DFT-PBEsol gives GaB2N2P (space group I-4m2) (+1.2% biaxial strain in the (001) plane) a volume per atom of 9.7 Å³/atom.
revTPSS predicts that rock-salt InP (space group Fm-3m) (-2.25% uniaxial strain along [111]) has a volume per atom of 20.4 Å³/atom. Measurements on unstrained InP (F-43m) find a volume of 25.03 Å³/atom (diffraction).